Simulation summary

crystal, space group, measured, theory, average volume per atom [Å3/atom]
MgTaVRhIr2Sb3, Cm, -, DFT-r2SCAN, 19.4
CoCu6Ga3, P4/mmm, -, DFT-r2SCAN, 12.1
AgMn2InSe4, "I-4, no. 82", -, r²SCAN+rVV10, 25.9
CaZr2Ge2O6(BO3)2, R-3, -, DFT-r2SCAN, 10.9
potassium metavanadate, "Pbcm, no. 57", volume 15.87 Å³/atom (diffraction), r²SCAN+rVV10, 15.2
FeCo3B4, "Pmn21, no. 31", -, DFT-r2SCAN, 7.7
Cu2SiTe3, "Pnma, no. 62", -, DFT-HSE06, 27.1
Sc4AsSe3, "R-3m, no. 166", -, DFT-r2SCAN, 20.7
Zn2AsBr, I-42d, -, HSE06+D3, 24.3
Lu3Sc4MgIr8, "Pm-3m, no. 221", -, DFT-r2SCAN, 17.1
zirconium oxide, "Pbcn, no. 60", ZrO2 (P21/c): volume 11.70 Å³/atom (diffraction), DFT-r2SCAN, 12.4
rock-salt calcia, "Fm-3m, no. 225", "volume 13.92 Å³/atom (300 K, diffraction)", DFT-r2SCAN, 13.8
Ag3VS4, P-43m, -, r²SCAN+rVV10, 26.0
Pt4ZnSi3, "Pm, no. 6", -, DFT-r2SCAN, 15.1
ScTi3C3, "Pm-3m, no. 221", -, DFT-r2SCAN, 12.1
ordered Hf0.5Ti0.5O2, "P21/c, no. 14", -, DFT-r2SCAN, 11.8
CuAu-ordered Ga0.5Al0.5N, "P-4m2, no. 115", -, DFT-r2SCAN, 10.9
InTeSe, "P21/c, no. 14", -, r²SCAN+rVV10, 30.7
olivine-type Mg2GeSe4, -, -, DFT-r2SCAN, 23.9
Zr3BeB5, "P-62m, no. 189", -, DFT-r2SCAN, 10.7
Sc4Ru3Sn, "Im-3m, no. 229", -, DFT-PBEsol, 17.1
NdTiTaO6, "Pna21, no. 33", -, DFT-r2SCAN, 12.3
Ge5SbTe4, "I4/mmm, no. 139", -, r²SCAN+rVV10, 25.5
RaPo, "Pm-3m, no. 221", -, DFT-PBEsol, 41.4
Sr2NdO3, "Immm, no. 71", -, r²SCAN+rVV10, 16.4
Mg3InB2, "P3m1, no. 156", -, DFT-r2SCAN, 15.8
FeGeO3(OH), "Pm, no. 6", -, r²SCAN+U, 8.8
MgTi2Ta2N6, "C2, no. 5", -, DFT-r2SCAN, 10.8
hexagonal Laves phase CaMg2, -, volume 28.62 Å³/atom (diffraction), DFT-r2SCAN, 28.3
NiGeO3, "Pnma, no. 62", -, r²SCAN+U, 10.7
NaInSb4, Pnma, -, DFT-r2SCAN, 33.4
CaN4, "Pnma, no. 62", -, DFT-r2SCAN, 12.7